SnWO5 (Pmn21)
functional: DFT-PBEsol
volume: 14.1 Å³/atom

rhombohedral SnCdS3 (#160), +1.5% uniaxial strain along [1-100]
functional: PBE+D3(BJ)
volume: 21.7 Å³/atom

trigonal ordered Ga0.5Al0.5As (#156)
functional: PBE+D3
volume: 23.3 Å³/atom

orthorhombic Hf2SnZrSi4O16 (#71), -1.2% biaxial strain in the (001) plane
functional: PET-MAD-S 1.6 (machine-learned potential)
volume: 9.9 Å³/atom

cubic NiFe2 (#227)
functional: DFT-PBEsol
volume: 11.3 Å³/atom

tetragonal TiPb9O11 (#75), -2.25% biaxial strain in the (001) plane
functional: PBE+D3(BJ)
volume: 18.7 Å³/atom

NbOI2 (C2), -1% uniaxial strain along [001]
functional: r²SCAN+rVV10
volume: 27.0 Å³/atom

hexagonal W4V6Hf3As (#194)
functional: DFT-PBE
volume: 17.3 Å³/atom

YLu2F9 (P-3m1), +2% uniaxial strain along [11-20]
functional: SevenNet-l3i5 (machine-learned potential)
volume: 14.4 Å³/atom

tetragonal Cd4CsAs3 (#123)
functional: PET-MAD-S 1.6 (machine-learned potential)
volume: 28.0 Å³/atom
measured: volume 27.29 Å³/atom (200 K, diffraction)

tetragonal ordered CsIn0.5Ga0.5Se2 (#121)
functional: MACE-MPA-0 (machine-learned potential)
volume: 34.5 Å³/atom

hexagonal ScBe5 (#191)
functional: DFT (LDA)
volume: 9.9 Å³/atom

monoclinic SnPbZn2 (#6)
functional: MACE-MPA-0 (machine-learned potential)
remark: doubtful
volume: 23.1 Å³/atom

cubic platinum monogermanide (PtGe) (#198)
functional: SevenNet-l3i5 (machine-learned potential)
volume: 16.5 Å³/atom
measured: PtGe (Pnma): volume 16.14 Å³/atom (diffraction)

hexagonal zirconium nitride (ZrN) (#194)
functional: LAK
volume: 12.4 Å³/atom
measured: ZrN (Fm-3m): volume 11.99 Å³/atom (diffraction)

CdHgZn2S4 (Cm), -2% biaxial strain in the (100) plane
functional: AM05
volume: 22.0 Å³/atom

cubic Cr4FeMnS8 (#216), -3% uniaxial strain along [110]
functional: SevenNet-0 (machine-learned potential)
remark: not the ground state
volume: 17.6 Å³/atom

orthorhombic ordered Ge0.25Si0.75O2 (#65), +0.8% biaxial strain in the (001) plane
functional: DFT-PBEsol
volume: 8.3 Å³/atom

orthorhombic AlAgTl4H8 (#65)
functional: PET-MAD-S 1.6 (machine-learned potential)
volume: 17.6 Å³/atom

monoclinic ordered Hf0.25Zr0.25Ti0.5Si0.5Ge0.5 (#6), -1% biaxial strain in the (100) plane
functional: DFT-r2SCAN
volume: 16.4 Å³/atom

monoclinic Sn3TiS8 (#6), +1.6% biaxial strain in the (001) plane
functional: PBE+D3(BJ)
volume: 22.0 Å³/atom

rhombohedral CdGaInO4 (#160)
functional: DFT-PBE
volume: 13.3 Å³/atom

monoclinic V2WNbO8 (#10), -0.75% uniaxial strain along [100]
functional: DFT-PBE
volume: 11.0 Å³/atom

cubic Ir4InLiO8 (#216)
functional: DFT-PBE
volume: 12.5 Å³/atom